First-principles data

compound & symmetry & method & remark & ω$_{max}$(Γ) [1/cm] & experimental value \\
\hline
Ba$_{3}$Sc(CO$_{3}$)F$_{7}$ & Cmcm & r2SCAN & has imaginary modes; without LO-TO splitting & 1573 & - \\
AgZnInF$_{6}$ & P-31c & r2SCAN & without LO-TO splitting & 476 & - \\
ScIn(BO$_{3}$)$_{2}$ & R-3 & r2SCAN & without LO-TO splitting & 1237 & - \\
KGaPH & P3m1 & r2SCAN & without LO-TO splitting & 1619 & - \\
MgIr3Si7 & R-3c & r2SCAN & without LO-TO splitting & 443 & - \\
brookite (TiO$_{2}$) & - & r2SCAN & without LO-TO splitting & 861 & TiO2 (rutile, P42/mnm): highest zone-centre phonon = 24.78 THz, or 826.6 cm⁻¹ (B2g mode, Raman scattering) \\
SrNbVO$_{6}$ & P3 & r2SCAN & without LO-TO splitting & 814 & - \\
Ti$_{3}$O$_{5}$ & C2/m & r²SCAN+U & without LO-TO splitting & 752 & - \\
ZnTe & P6$_{4}$22 & r²SCAN+rVV10 & without LO-TO splitting & 198 & ZnTe (F-43m): highest zone-centre phonon = 176.8 cm⁻¹ (inelastic neutron scattering at room temperature) \\
CrAsO$_{4}$ & Imma & r²SCAN+U & without LO-TO splitting & 951 & - \\
ordered AlSb$_{0.25}$As$_{0.75}$ & P-43m & r²SCAN+rVV10 & without LO-TO splitting & 395 & - \\
Al$_{4}$VO$_{7}$ & Cmcm & r²SCAN+U & without LO-TO splitting & 873 & - \\